Within GAM, CaV2O6 (calcium metavanadate) in C2/m is found to have a volume of 15.3 Å³/atom.
MnCoPtNi in Pmmm was studied in DFT-r2SCAN, where its volume equals 12.9 Å³/atom.
In2NAs in R3m was studied in DFT-PBEsol, where its volume equals 21.2 Å³/atom.
nickel zinc germanide (NiZnGe) in Pmmm was studied in DFT-HSE06, where its volume equals 15.0 Å³/atom.
Hf2SSeTe2 in P3m1 was studied in r²SCAN+D3(BJ), where its volume equals 27.1 Å³/atom.
Within PET-MAD-S 1.6 (machine-learned potential), barium tungsten sulfide (BaWS4) in I41/a is found to have a volume of 28.6 Å³/atom.
MoSi2-type AlAu2 in I4/mmm (-1% biaxial strain in the (001) plane) was studied in HSE12, where its volume equals 16.2 Å³/atom.
Within DFT-r2SCAN, Rb4TeSe in P4/mmm is found to have a volume of 47.7 Å³/atom.
Within DFT (LDA), magnesium scandium nitride (MgSc3N) in Pm-3m is found to have a volume of 17.3 Å³/atom.
scandium indium aluminum nitride (ScIn2AlN4) in R-3m (at 2 GPa) was studied in DFT-PBEsol, where its volume equals 11.1 Å³/atom.
Within DFT-HSE06, OsNi5 intermetallic in Cmmm is found to have a volume of 11.0 Å³/atom.
YbNi2Si2 in I4/mmm was studied in DFT-r2SCAN, where its volume equals 14.7 Å³/atom.
Within DFT-PBEsol, Ga2AlP3 in I-4m2 (+3% biaxial strain in the (001) plane) is found to have a volume of 20.8 Å³/atom.
LiNbRhTl intermetallic in F-43m was studied in MS-B86bl, where its volume equals 16.0 Å³/atom.
ZrMo2B2 in I4/mmm was studied in SevenNet-0 (machine-learned potential), where its volume equals 13.0 Å³/atom.
Within DFT-HSE06, strontium gold arsenide (SrAuAs) in P-6m2 is found to have a volume of 25.1 Å³/atom.
ScZn2 in P-3m1 was studied in vdW-DF3-opt2, where its volume equals 16.5 Å³/atom.
TiMo2Al2 intermetallic in P4/mbm was studied in HSEsol+SOC, where its volume equals 15.0 Å³/atom.
Ag2CdGeSeTe3 in Cm (+2% uniaxial strain along [100]) was studied in DFT-HSE06, where its volume equals 31.1 Å³/atom.
SiSn in R-3m (+0.5% uniaxial strain along [0001]) was studied in LAK, where its volume equals 28.3 Å³/atom.
strontium magnesium iodide (Sr2MgI6) in C2/m was studied in rVV10, where its volume equals 41.8 Å³/atom.
In the lab, unstrained CaSiO3 (C2/c) shows a volume of 13.27 Å³/atom (diffraction). two-layer pseudowollastonite (calcium metasilicate) (+1.2% uniaxial strain along [001]) was studied in rigid-ion Morse (force field), where its volume equals 13.5 Å³/atom.
Within rVV10, Au2P2SeS3 in Cm is found to have a volume of 23.3 Å³/atom.
Within PET-OMAD-S (machine-learned potential), As2Cd2Ge2P2PbSn in P1 is found to have a volume of 23.8 Å³/atom.
GePbSi3 in R3m was studied in DFT-PBEsol, where its volume equals 23.9 Å³/atom.
Within MS1, GeIn2MgN4 in I-42m (-1.5% biaxial strain in the (100) plane) is found to have a volume of 13.5 Å³/atom.
Within WC, thallium scandium fluoride (TlScF6) in R-3 (+1.2% uniaxial strain along [0001]) is found to have a volume of 16.3 Å³/atom.
Within DFT (LDA), Mg3SSe2 in Immm (-2% biaxial strain in the (001) plane) is found to have a volume of 18.6 Å³/atom.
Within r²SCAN-L, TiAs (titanium arsenide) in P63/mmc (at 5 GPa) is found to have a volume of 16.7 Å³/atom.
As measured, AuSn2 (Pbca) has a volume of 23.72 Å³/atom (diffraction). Within optB88-vdW, AuSn2 in R-3m is found to have a volume of 27.2 Å³/atom.
BeZn3S2Se2 in R3m was studied in DFT-r2SCAN, where its volume equals 19.8 Å³/atom.
calcium phosphide (Ca2P) in Pnnm was studied in HSE12s, where its volume equals 32.4 Å³/atom.